1. silicon dioxide [No. 20]: r²SCAN (remark: without LO-TO splitting) highest phonon wavenumber at q = 0 (without LO–TO splitting) 1258 1/cm; vs experimental value: SiO2 (rutile (stishovite), P42/mnm): highest zone-centre phonon 967 cm⁻¹ (Raman scattering)
2. alpha-ZrI2 [P21/m]: r²SCAN+rVV10 (remark: without LO-TO splitting) highest phonon wavenumber at q = 0 (without LO–TO splitting) 236 1/cm
3. NaBS₂O₈ [No. 13]: r²SCAN (remark: without LO-TO splitting) highest phonon wavenumber at q = 0 (without LO–TO splitting) 1355 1/cm
4. Ba6SnNb4O18 [R-3m]: r²SCAN (remark: without LO-TO splitting) highest phonon wavenumber at q = 0 (without LO–TO splitting) 849 1/cm
5. chalcopyrite ZnSnN2 [I-42d]: r²SCAN (remark: without LO-TO splitting) highest phonon wavenumber at q = 0 (without LO–TO splitting) 662 1/cm
6. LaB5O9 [P21/c]: r²SCAN (remark: without LO-TO splitting) highest phonon wavenumber at q = 0 (without LO–TO splitting) 1453 1/cm
7. Cs₃Er₂I₉ [No. 194]: r²SCAN+rVV10 (remark: without LO-TO splitting) highest phonon wavenumber at q = 0 (without LO–TO splitting) 166 1/cm
8. Ba₂NiN₂ [No. 139]: r²SCAN (remark: without LO-TO splitting) highest phonon wavenumber at q = 0 (without LO–TO splitting) 731 1/cm
9. HoAgSe₂ [No. 19]: r²SCAN (remark: without LO-TO splitting) highest phonon wavenumber at q = 0 (without LO–TO splitting) 207 1/cm
10. LaFeAsO [P4/nmm]: r²SCAN (remark: without LO-TO splitting) highest phonon wavenumber at q = 0 (without LO–TO splitting) 449 1/cm; vs experimental value: highest zone-centre phonon 438 cm⁻¹ (powder, far-infrared reflectivity)
11. Ag2VO2(PO4) [C2/m]: r²SCAN (remark: has imaginary modes; without LO-TO splitting) highest phonon wavenumber at q = 0 (without LO–TO splitting) 1063 1/cm
12. botallackite (tribasic copper chloride): r²SCAN+rVV10 (remark: without LO-TO splitting) highest phonon wavenumber at q = 0 (without LO–TO splitting) 3614 1/cm
13. ThHTeI [No. 160]: r²SCAN+rVV10 (remark: without LO-TO splitting) highest phonon wavenumber at q = 0 (without LO–TO splitting) 933 1/cm
14. Mn₂TiSe₄ [No. 8]: r²SCAN (remark: without LO-TO splitting) highest phonon wavenumber at q = 0 (without LO–TO splitting) 277 1/cm
15. CsCa(CO₃)F [No. 189]: r²SCAN (remark: without LO-TO splitting) highest phonon wavenumber at q = 0 (without LO–TO splitting) 1496 1/cm
16. Ga2Se5 [I4/m]: r²SCAN+rVV10 (remark: without LO-TO splitting) highest phonon wavenumber at q = 0 (without LO–TO splitting) 292 1/cm